Computed values

* Nb₂AuC (No. 194): r2SCAN+rVV10 net magnetization 0.00 μB/atom
* Li2LuYO4 (P21): hybrid DFT (HSE06) calculated band gap 5.69 eV
* LaCuGa₃ (No. 107): DFT-PBE net magnetization 0.00 μB/atom
* RbLuS₂ (No. 166): hybrid DFT (HSE06) calculated band gap 3.27 eV; vs measured: RbLuS2 (R-3m): band gap = 4.0 eV (doped, band edge in photoluminescence excitation)
* Gd2Mg3Al (R-3m): DFT (r2SCAN) bulk modulus K 50 GPa
* YbAsO₄ (No. 88): DFT (r2SCAN) max. atomic moment 0.95 μ_B, magnetization 0.00 T
* BeIn₂S₄ (No. 7), no spin: DFT (r2SCAN) calculated minimum direct band gap 2.31 eV
* PbF₂ (No. 157): hybrid DFT (HSE06) net magnetization 0.00 μB/atom
* V₂C (No. 164): DFT (r2SCAN) cell volume per atom 10.8 Å³/atom; vs measured: V2C (Pbcn): volume = 10.99 Å³/atom (diffraction)
* YFe₂Ni₂ (No. 139): DFT-PBE density 6.91 g/cm3, energy above the convex hull of competing phases 157 meV/atom, E_coh per atom 4.81 eV atom⁻¹, DOS at the Fermi level 1.18 per eV per atom
* ScCoIn₂ (No. 63), no spin: DFT (r2SCAN) shear elastic modulus 30 GPa, modulus of elasticity 80 GPa
* RbF₃ (No. 166): DFT (r2SCAN) density 3.59 g/cm3, energy above the convex hull of competing phases -18 meV/atom, E_coh per atom 2.41 eV atom⁻¹
* LiAgF₄ (No. 14): hybrid DFT (HSE06) calculated band gap 3.20 eV
* U2TaWN6 (C2/m): the free ion's multiplets μ_eff (free f ion, 300 K) 3.7 μ_B
* PaNi (No. 227): DFT (r2SCAN) calculated band gap 0.00 eV
* Ta2VRe (P4/mmm): DFT (r2SCAN) cell volume per atom 16.0 Å³/atom